With DFT-HSE06, we obtain for Rh3YZr2 [P4/mmm] a volume per atom of 18.6 A^3/atom.
Calculations on BiNaO6Sc2 [R3] (at 8 GPa) with DFT-r2SCAN yield a volume per atom of 12.0 A^3/atom.
With DFT (LDA), we obtain for Li4SrAs2 [R-3m] a volume per atom of 18.1 A^3/atom.
With PET-OMAD-S (machine-learned potential), we obtain for ordered W0.75Mo0.25Si2 [P4/mmm] a volume per atom of 13.4 A^3/atom.
Calculations on SC16 gallium monoarsenide [Pa-3] (+3% axial strain in the [001] direction) with GFN1-xTB (tight binding) yield a volume per atom of 22.5 A^3/atom. When unstrained GaAs (F-43m) is measured, the volume is 22.59 Å³/atom (diffraction).
Calculations on Ba2CaO6Sr3 [C2/m] with DFT-PBEsol yield a volume per atom of 17.5 A^3/atom.
Calculations on ordered ZnSe0.25S0.5Te0.25 [Cm] (+3.6% axial strain in the [100] direction) with DFT-r2SCAN yield a volume per atom of 22.8 A^3/atom.
With PET-MAD-S 1.6 (machine-learned potential), we obtain for barium triselenide (BaSe3) [P-42_1m] (+3.6% axial strain in the [100] direction) a volume per atom of 29.1 A^3/atom. In the lab, unstrained BaSe3 (P-421m) shows a volume of 28.15 Å³/atom (diffraction).
With HISS, we obtain for WMo3Ru4 [P-6m2] a volume per atom of 14.2 A^3/atom.
With optB88-vdW, we obtain for AuGeSeS2 [C2/m] a volume per atom of 24.1 A^3/atom.
Calculations on Al2N4ScY [C2/m] with DFT-PBEsol yield a volume per atom of 10.6 A^3/atom.
With DFT (LDA), we obtain for smithsonite (zinc(II) carbonate) [R-3c] a volume per atom of 9.0 A^3/atom. Measurements on it find a volume of 9.39 Å³/atom (diffraction).
Calculations on MgAgSb [F-43m] with DFT-PBEsol yield a volume per atom of 22.6 A^3/atom. Experiment gives MgAgSb (I-4c2) a volume of 22.27 Å³/atom (diffraction).
Calculations on ordered ZnS0.6Te0.4 [C2] (-3% axial strain in the [010] direction) with Stillinger-Weber (force field) yield a volume per atom of 23.2 A^3/atom.
Calculations on dilithium oxide (Li2O) [P4_2/mnm] (+0.75% axial strain in the [100] direction) with PBEsol+D3(BJ) yield a volume per atom of 9.0 A^3/atom. Measurements on unstrained Li2O (Fm-3m) find a volume of 8.18 Å³/atom (diffraction).
Calculations on RbIn2TlSe4 [P-6m2] (-2% biaxial strain in the (10-10) plane) with DFT-r2SCAN yield a volume per atom of 27.4 A^3/atom.
Calculations on ordered Bi2Te0.5Se2.5 [Cm] with PET-OMat-S+D3(BJ) (machine-learned potential) yield a volume per atom of 29.3 A^3/atom.
With r²SCAN+D3(BJ), we obtain for La6LuO2Sc [Fm-3m] ((001)-plane biaxial strain: +1%) a volume per atom of 27.1 A^3/atom.
With PET-OMat-S (machine-learned potential), we obtain for Al2AsGaN2 [P3m1] a volume per atom of 14.2 A^3/atom.
With SCAN, we obtain for AlAu [P6/mmm] a volume per atom of 18.6 A^3/atom.
With DFT-r2SCAN, we obtain for corundum-type divanadium trioxide [R-3c] a volume per atom of 10.0 A^3/atom. As measured, it has a volume of 9.91 Å³/atom (diffraction).
With DFT-r2SCAN, we obtain for Au2SnSb [R-3m] (-0.75% biaxial strain in the (11-20) plane) a volume per atom of 22.9 A^3/atom.
With r²SCAN-L, we obtain for Al5P3As2 [R3m] a volume per atom of 21.3 A^3/atom.
Calculations on O5Sr3Zn2 [Immm] with MACE-MPA-0 (machine-learned potential) yield a volume per atom of 14.8 A^3/atom.
Calculations on AlN [Fm-3m] (+1.2% biaxial strain in the (001) plane) with WC yield a volume per atom of 8.5 A^3/atom. As measured, unstrained AlN (P63mc) has a volume of 10.43 Å³/atom (diffraction).
With r²SCAN+SOC, we obtain for NWZr [Imma] a volume per atom of 13.6 A^3/atom.
With PBEsol+D3(BJ), we obtain for ordered Mg0.4Hg0.2Zn0.4Te [R3m] (at 2 GPa) a volume per atom of 29.1 A^3/atom.
With r²SCAN+rVV10, we obtain for AlNi2Si2 [P-3m1] a volume per atom of 12.4 A^3/atom.
Calculations on H2TeZr [R-3m] with rVV10 yield a volume per atom of 15.3 A^3/atom.
With EAM (force field), we obtain for MgZrPd2 [I4/mmm] a volume per atom of 18.3 A^3/atom.
With MS2, we obtain for PbCdSnS3 [P3m1] (+1.5% biaxial strain in the (0001) plane) a volume per atom of 23.8 A^3/atom.
With rev-vdW-DF2, we obtain for calcium diiodide (CaI2) [R-3m] a volume per atom of 40.2 A^3/atom.